DFT results

* Ba2O6SnZr [Fm-3m], under 5 GPa: DFT-PBEsol calculated smallest direct gap 4.208 eV; vs measured: BaZr0.5Sn0.5O3 (alloy, Pm-3m) at ambient pressure: band gap = 4.2 eV (UV-vis diffuse reflectance at room temperature)
* Mo3N6TaW2 [P3m1], (11-20) plane strained biaxially by -0.75%: DFT-PBE density of states within about 0.4 eV of the Fermi level 0.700 states/eV per atom, energy relative to the unstrained cell 1.641 meV/atom, mean in-plane stress, positive in tension -2.872 GPa
* CaAl2Ge2 [P-3m1], +1.6% uniaxial strain along [0001]: WC density of states within about 0.2 eV of the Fermi level 0.110 states/eV per atom
* Co7Ge6Ti4 [Im-3m], +4.5% [110]/[001] shear strain: DFT-PBEsol calculated band gap 0.00 eV
* ReMoO6 [Cmmm]: PET-MAD-S 1.6 (machine-learned potential) volume 14.6 Å³/atom
* BN [P-6m2], +0.75% [1-100]/[0001] shear strain: rev-vdW-DF2 (remark: doubtful: differences from other cells or methods may come from unequal k-meshes, smearings or other settings) lowest optical phonon at the zone centre (negative if imaginary) 49.83 cm⁻¹
* Fe9Ga2Ge [I4/mmm]: PET-OMat-S (machine-learned potential) bulk modulus 113 GPa
* SrFBr [P4/nmm], on the lattice of SrFCl: DFT (r2SCAN) hole mass (harmonic mean over directions) 1.097 m_e
* α-Ti [P63/mmc]: DFT-PBE (remark: doubtful) mean Fermi velocity 2.533 10⁵ m/s
* CHfNZr [P-6m2], (0001) plane strained biaxially by -2%: DFT-PBEsol (remark: doubtful: it includes the strain energy of another functional's geometry) energy relative to the unstrained cell 1.484 meV/atom
* Cs2O [R-3m], (0001) plane strained biaxially by -1%: DFT-PBE (remark: doubtful) static dielectric constant 12.0
* Al2GaN3 [P3m1], (10-10) plane strained biaxially by +0.75%: GW (G₀W₀@PBE) calculated band gap 4.13 eV; vs measured: Al2GaN3 (alloy, P63mc): band gap = 4.87 eV (film, optical transmittance and reflectance)
* HfO8Sn3 [Pmmm], (010) plane strained biaxially by +3%: HSE06@PBE calculated smallest direct gap 2.849 eV
* Ge4PbSi3 [Amm2]: DFT-PBE (remark: without LO-TO splitting) highest zone-center phonon frequency 372 cm-1
* rhombohedral CrLaO3, uniaxial strain ε = -0.75% along [0001]: DFT-PBEsol mean transverse strain 0.221 %
* NaCoGeO4 [P6222]: PBE+U formation energy -1.76 eV/atom
* O2Sc2Se [I4/mmm]: DFT (LDA) bulk modulus 116 GPa
* PbTa2O6 [Pnma]: DFT-PBEsol longest distance from Pb to its first shell of neighbours 2.714 Å
* Hf2TiC3 [P-3m1], +1.5% biaxial strain in the (0001) plane: LDA (VWN) density of states within about 0.2 eV of the Fermi level 0.155 states/eV per atom
* RhCo [P-6m2], +2% biaxial strain in the (0001) plane: PET-OMat-S (machine-learned potential) volume 13.1 Å³/atom
* Ag2AlCu2 [R3m], uniaxial strain ε = +1.2% along [0001]: DFT-PBEsol (remark: doubtful: the k-mesh, or the interpolation on it, may be too coarse) density of states within about 0.2 eV of the Fermi level 0.280 states/eV per atom
* O9TeW2 [Cmmm], under 2.5 GPa: HSE06@PBE calculated band gap 2.27 eV
* CuNiRu [I4mm], uniaxial strain ε = +1% along [100]: DFT-PBE volume 12.4 Å³/atom
* O12RuSr4V3 [Im-3m]: DFT (r2SCAN) net magnetic moment 0.05 μB/atom